Calculated properties

Task: estimate the PW91 result for a sheet of HfSSe (P2$_{1}$/m) (1 monolayer).
Answer: theoretical band gap 0.9 eV

Q: What does r2SCAN meta-GGA give for the (110) face of GeSiO$_{4}$ (I4$_{1}$md) (d$_{slab}$ = 6.5 Å)?
A: The theoretical band gap is 3.5 eV.

Task: estimate the B3LYP+D4 result for the (10$\bar{1}$0) face of In$_{6}$AsP$_{2}$Sb$_{3}$ (P31m) (d$_{slab}$ = 20.1 Å) (remark: doubtful: the step to a band edge, which was taken from another method's bands, may not hold here).
Answer: theoretical band gap 0.7 eV

Task: estimate the HSE06@PBE result for the (010) face of MgZn$_{2}$O$_{3}$ (Imm2) (d$_{slab}$ = 14.5 Å).
Answer: theoretical band gap 3.3 eV
When MgZn2O3 (alloy, P63mc) is measured, the band gap is 3.99 eV (film, optical transmission).

Q: What does HSE06@PBE give for the (100) face of rutile-type silicon(IV) oxide (d$_{slab}$ = 4.2 Å)?
A: The theoretical band gap is 6.5 eV.
When bulk SiO2 (P42/mnm) is measured, the optical gap is 8.75 eV (single crystal, 290 K, optical absorption threshold).

Task: estimate the HSE06 hybrid DFT result for the (110) face of germanium(IV) selenide (I$\bar{4}$2d) (d$_{slab}$ = 12.8 Å).
Answer: theoretical band gap 2.4 eV
Experimentally, bulk GeSe2 (P21/c) has a band gap of 2.74 eV (at an unstated temperature).

Task: estimate the r2SCAN+rVV10 result for a sheet of Sb$_{2}$Se$_{2}$Te (R3m) (3-layer).
Answer: theoretical band gap 0.2 eV

Q: What does HSEsol give for a sheet of In$_{2}$TeSe (Pmn2$_{1}$) (2-layer)?
A: The theoretical band gap is 1.6 eV.